* Au1 Sr2 in No. 140: PET-MAD-S 1.6 (machine-learned potential) (remark: without LO-TO splitting) maximum zone-center phonon frequency (no LO-TO splitting) 125 cm-1
* Hf2 N6 Nb1 Zr3 in No. 156: MACE-MPA-0 (machine-learned potential) (remark: without LO-TO splitting) maximum zone-center phonon frequency (no LO-TO splitting) 485 cm-1
* stannite Cu2HgGeS4 in I-42m, -2.25% uniaxial strain along [110], other dimensions held: r2SCAN (remark: without LO-TO splitting) maximum zone-center phonon frequency (no LO-TO splitting) 386 cm-1
* tetragonal BaO2, uniaxial strain ε = -0.75% along [001]: r2SCAN (remark: without LO-TO splitting) maximum zone-center phonon frequency (no LO-TO splitting) 915 cm-1; vs observed: unstrained BaO2 (I4/mmm): highest zone-centre phonon 843 cm⁻¹ (powder, Raman)
* Pd3Zn in Pm-3m, +1.5% biaxial strain in the (001) plane: HSE06 (remark: without LO-TO splitting) maximum zone-center phonon frequency (no LO-TO splitting) 222 cm-1
* Br5 Cs4 Tl1 in No. 79, (001) in-plane biaxial strain of +0.5%: r2SCAN (remark: without LO-TO splitting) maximum zone-center phonon frequency (no LO-TO splitting) 84 cm-1
* Mg7 S2 Se3 Te2 in No. 160, +2% biaxial (0001) strain at constant perpendicular cell length: PBEsol (remark: without LO-TO splitting) maximum zone-center phonon frequency (no LO-TO splitting) 367 cm-1
* O2 Rb1 Sc1 in No. 194, at a pressure of 4.5 GPa: BEEF-vdW (remark: without LO-TO splitting) maximum zone-center phonon frequency (no LO-TO splitting) 590 cm-1
* Ga1 In1 Mg1 Sc1 in No. 47: PET-OMat-S (machine-learned potential) (remark: without LO-TO splitting) maximum zone-center phonon frequency (no LO-TO splitting) 272 cm-1
* ordered Mg0.5Cd0.5SiP2 in No. 82, +2.4% biaxial (001) strain at constant perpendicular cell length: PBEsol (remark: without LO-TO splitting) maximum zone-center phonon frequency (no LO-TO splitting) 450 cm-1
* Au1 Br3 Cs4 in No. 65: GAM (remark: without LO-TO splitting) maximum zone-center phonon frequency (no LO-TO splitting) 76 cm-1
* BSi2As in I-42d, at 1.5 GPa: r2SCAN (remark: without LO-TO splitting) maximum zone-center phonon frequency (no LO-TO splitting) 767 cm-1
* TiTa2C2 in Immm: SevenNet-0 (machine-learned potential) (remark: without LO-TO splitting) maximum zone-center phonon frequency (no LO-TO splitting) 610 cm-1
* Zr2Ir3Cd2 in R-3m, +2.4% uniaxial strain along [1-100], other dimensions held: r2SCAN (remark: without LO-TO splitting) maximum zone-center phonon frequency (no LO-TO splitting) 195 cm-1
* CsHS in P21/m: BEEF-vdW (remark: without LO-TO splitting) maximum zone-center phonon frequency (no LO-TO splitting) 2620 cm-1
* Al2 Se1 Sn1 in No. 122: PBEsol (remark: without LO-TO splitting) maximum zone-center phonon frequency (no LO-TO splitting) 336 cm-1
* rock-salt TiC in Fm-3m, +2% uniaxial strain along [111]: PET-MAD-S 1.6 (machine-learned potential) (remark: without LO-TO splitting) maximum zone-center phonon frequency (no LO-TO splitting) 460 cm-1
* As1 Ba1 Na1 in No. 187: PET-OMAD-S (machine-learned potential) (remark: without LO-TO splitting) maximum zone-center phonon frequency (no LO-TO splitting) 235 cm-1
* Ni3 W1 in No. 223: PET-OMAD-S (machine-learned potential) (remark: without LO-TO splitting) maximum zone-center phonon frequency (no LO-TO splitting) 411 cm-1
* In1 Sc2 Zn1 in No. 123, +2.25% [100]/[001] shear strain: PBEsol (remark: without LO-TO splitting) maximum zone-center phonon frequency (no LO-TO splitting) 227 cm-1
* Mo2 Ti2 Zr1 in No. 166: MACE-MPA-0 (machine-learned potential) (remark: without LO-TO splitting) maximum zone-center phonon frequency (no LO-TO splitting) 222 cm-1
* ordered ZnSe0.125Te0.875 in No. 156, (10-10) in-plane biaxial strain of -2%: PET-OMAD-S (machine-learned potential) (remark: without LO-TO splitting) maximum zone-center phonon frequency (no LO-TO splitting) 226 cm-1
* K1 Li2 O4 V1 in No. 121: AM05 (remark: without LO-TO splitting) maximum zone-center phonon frequency (no LO-TO splitting) 817 cm-1
* Mg3 O1 Sn1 in No. 221: PBEsol (remark: without LO-TO splitting) maximum zone-center phonon frequency (no LO-TO splitting) 322 cm-1
* TlBiF4 in R-3m: PBEsol (remark: without LO-TO splitting) maximum zone-center phonon frequency (no LO-TO splitting) 406 cm-1
* NbPtCu4 in F-43m, +0.8% biaxial strain in the (110) plane: MACE-MPA-0 (machine-learned potential) (remark: without LO-TO splitting) maximum zone-center phonon frequency (no LO-TO splitting) 314 cm-1
* ordered In0.25Al0.75P0.5Sb0.5 in No. 8, +2.25% [010]/[001] shear strain: SevenNet-0 (machine-learned potential) (remark: without LO-TO splitting) maximum zone-center phonon frequency (no LO-TO splitting) 366 cm-1
* Ca1 Co2 P1 Si1 in No. 107: HISS (remark: without LO-TO splitting) maximum zone-center phonon frequency (no LO-TO splitting) 420 cm-1
* Co2 Mo1 Ti1 in No. 65: PBEsol (remark: without LO-TO splitting) maximum zone-center phonon frequency (no LO-TO splitting) 307 cm-1
* S4 Se2 Sn3 in No. 12, uniaxially strained by -4.5% along [010], zero transverse strain: PET-MAD-S 1.6+D3(BJ) (machine-learned potential) (remark: without LO-TO splitting) maximum zone-center phonon frequency (no LO-TO splitting) 347 cm-1
* Zr3Sn in P63/mmc: r2SCAN (remark: without LO-TO splitting) maximum zone-center phonon frequency (no LO-TO splitting) 203 cm-1
* N3 Ti4 in No. 65, uniaxial strain ε = -0.75% along [010]: r2SCAN (remark: without LO-TO splitting) maximum zone-center phonon frequency (no LO-TO splitting) 632 cm-1